Crystal  Space group  System  Theory  Remark  Highest phonon wavenumber at q = 0 (without LO–TO splitting) [1/cm]  experiment
Mn3Co3Al2 intermetallic  P-4m2  -  PET-OMat-S (machine-learned potential)  without LO-TO splitting  362  -
AlPbO2  P63/mmc  -  MACE-MPA-0 (machine-learned potential)  without LO-TO splitting  975  -
2H-SnS2  -  under biaxial strain of +1.6% in the (0001) plane, other dimensions fixed  PBE+D3(BJ)  without LO-TO splitting  322  unstrained SnS2 (P-3m1): highest zone-centre phonon 339 cm⁻¹ (single crystal, room-temperature far-infrared reflectivity)
ZrTa2 intermetallic  I4/mmm  +3% axial strain in the [001] direction  EAM (force field)  without LO-TO splitting  178  -
cubic CsPbBr3  -  -0.8% axial strain in the [111] direction  DFT (PBEsol)  without LO-TO splitting  92  -
ordered AlAs0.75Sb0.25  R3m  (0001) biaxial strain, ε = -1%  DFT (PBE)  without LO-TO splitting  370  -
vanadium tungsten oxide V3WO8  Cmmm  -  PET-OMat-S (machine-learned potential)  without LO-TO splitting  759  -
zirconium tin oxide ZrSnO4  Cmmm  (010) biaxial strain, ε = -2%  rigid-ion Morse (force field)  without LO-TO splitting  946  -